| Crystal | Symmetry | Case | observed | Method | Result |
|---|---|---|---|---|---|
| ordered Ga<sub>0.5</sub>Al<sub>0.5</sub>P<sub>0.25</sub>Sb<sub>0.75</sub> | #1 | P1 chemical order, 50% hetero-pairs | - | DFT-PBEsol | theoretical band gap 0.8 eV |
| CuCNTe | #186 | - | - | DFT-PBEsol | transverse speed of sound in a polycrystal 1.899 km/s; elastic Debye temperature 224.1 K |
| tetragonal bilayer strontium ruthenate | - | - | - | DFT-PBEsol | density of states within about 0.4 eV of the Fermi level 0.473 states/eV per atom; spin polarisation near the Fermi level -14.11 %; largest spin moment on one atom 0.994 μB |
| Bi<sub>2</sub>Sr<sub>3</sub>O<sub>8</sub> | #166 | - | - | evGW0@PBEsol | theoretical band gap 3.3 eV |
| Hg<sub>2</sub>Mn<sub>2</sub>MgTe<sub>5</sub> | #8 | ferromagnetic (010) planes stacked antiferromagnetically | - | DFT-r2SCAN | largest spin moment on one atom 4.374 μB; energy relative to the ferromagnetic start -25.13 meV per Mn atom |
| Sn<sub>4</sub>ReTa<sub>3</sub>W<sub>4</sub> | #38 | - | - | DFT-HSE06 | energy of formation 0.1 eV per atom |
| niobium pentachloride | #194 | - | NbCl5 (C2/m): band gap = 2.7 eV | HSE06+D3 | theoretical smallest direct gap 3.971 eV |
| B1 cadmium oxide | - | - | volume = 12.95 Å³/atom (diffraction) | DFT-PBEsol | volume 13 Å³ per atom |